First-principles data

According to r2SCAN meta-GGA, monoclinic BRbSe$_3$ [P2$_1$/c] ((100) in-plane biaxial strain of +1.6%, no out-of-plane cell relaxation) has a calculated bandgap energy of 1.90 eV.

According to DFT-LDA, tetragonal HfNbGe2O8 [P-4m2, tetragonal] has a density of states within about 0.4 eV of the Fermi energy of 0.174 states/eV per atom.

According to DFT (PBEsol), tetragonal BaHf$_2$O$_6$Pb [P4/mmm] (under 5 GPa pressure) has a calculated smallest direct gap of 3.695 eV.

At the PBE+D3(BJ) level, monoclinic ordered GaSe$_{0.5}$S$_{0.5}$ [Cm] shows a calculated smallest direct gap of 1.142 eV.

At the DFT (PBEsol) level, hexagonal calcium sulfate [P6$_2$22] shows a length of lattice vector a of 6.961 Å, a c-axis lattice parameter of 6.249 Å, a ρ of 2.586 g/cm3 and a nearest-neighbor distance averaged over all atoms of 1.630 Å. In the lab, it shows a = 6.99, c = 6.34 Å (γ (soluble anhydrite)) and a density of 2.58 g/cm³ (α-CaSO4 III (soluble anhydrite)).

According to PET-OMAD-S (machine-learned potential), HfWN2 [C2/m] has an atomic volume of 10.8 Å³/atom.

According to vdW-DF-C09, h-boron nitride (uniaxial [1$\bar{1}$00] strain of -3%, laterally clamped) has a calculated smallest direct gap of 3.252 eV. In experiments on BN (hexagonal (layered), P63/mmc), the smallest direct gap is 6.42 eV (film, 300 K, photocurrent excitation spectroscopy).

According to rev-vdW-DF2+U, Ba2FeTaO6 [P4/mmm] (-3% biaxial strain in the (001) plane, other dimensions held) (remark: not the ground state) has a density of states within about 0.2 eV of the Fermi energy of 0.051 states/eV per atom, a degree of spin polarisation around E$_F$ of -21.67 % and a maximum local spin moment of 4.283 μB.